Simulation summary

compound & symmetry & system & functional & remark & result & expt. \\
\hline
PbGe$_4$O$_9$ & C2 & - & HSE06 & - & calculated max. energy gap near E$_F$ 5.326 eV; calculated E$_{LUMO}$ − E$_{HOMO}$ 5.326 eV & - \\
AuAlS$_2$ & R-3m & - & r2SCAN & - & calculated max. energy gap near E$_F$ 2.011 eV; calculated E$_{LUMO}$ − E$_{HOMO}$ 2.011 eV & - \\
TiPtS$_2$Se$_2$ & Pm & - & HSE06 & - & calculated max. energy gap near E$_F$ 1.074 eV; calculated E$_{LUMO}$ − E$_{HOMO}$ 1.074 eV & - \\
beta-InSe & P63/mmc & - & HSE06+D3(BJ) & - & calculated max. energy gap near E$_F$ 1.249 eV; calculated E$_{LUMO}$ − E$_{HOMO}$ 1.249 eV & band gap = 1.34 eV (12 K, photoluminescence) \\
Zn2SeTe & P3m1 & S substituting for Te (site 3 of 4), 1 in 12 & LDA & - & calculated max. energy gap near E$_F$ 0.383 eV; calculated E$_{LUMO}$ − E$_{HOMO}$ 0.383 eV & undoped ZnSe0.5Te0.5 (alloy, F-43m): band gap = 2.12 eV \\
InAlPSb & Pmm2 & - & vdW-DF & - & calculated max. energy gap near E$_F$ 0.393 eV; calculated E$_{LUMO}$ − E$_{HOMO}$ 0.393 eV & - \\
LiLuNiGe & F-43m & point defect Mg$_{\mathrm{Li}}$, 1 in 8 & HSE06 & doubtful & calculated max. energy gap near E$_F$ 0.382 eV; cell spin magnetic moment 0.000 μ_B; highest spin moment of any atom 0.000 μ_B & - \\
LiScNiSi & F-43m & point defect Li$_{\mathrm{Sc}}^{×}$, 32-atom cell & HSE06 & - & calculated max. energy gap near E$_F$ 0.610 eV; calculated E$_{LUMO}$ − E$_{HOMO}$ 0.000 eV & - \\
BeZn$_3$SeTe$_3$ & Cm & - & HSE06 & - & calculated max. energy gap near E$_F$ 1.978 eV; calculated E$_{LUMO}$ − E$_{HOMO}$ 1.978 eV & - \\
ordered Cd$_{0.375}$Hg$_{0.5}$Zn$_{0.125}$Te & Pm & point defect V$_{\mathrm{Te}}^{×}$ (site 6 of 8), 32-atom cell & M06-SX & - & calculated max. energy gap near E$_F$ 1.065 eV; calculated E$_{LUMO}$ − E$_{HOMO}$ 1.065 eV & - \\
BaAgAsTe3 & P21/m & Rb substituting for Ba, 1 in 4 & HSE06 & - & calculated max. energy gap near E$_F$ 0.556 eV; calculated E$_{LUMO}$ − E$_{HOMO}$ 0.000 eV & - \\
BaGd$_2$O$_4$ & Fd-3m & point defect Ba$_{\mathrm{i}}^{×}$, 28-atom cell & HSE06 & doubtful: a label or description may not fit the structure that was computed & calculated max. energy gap near E$_F$ 3.386 eV & - \\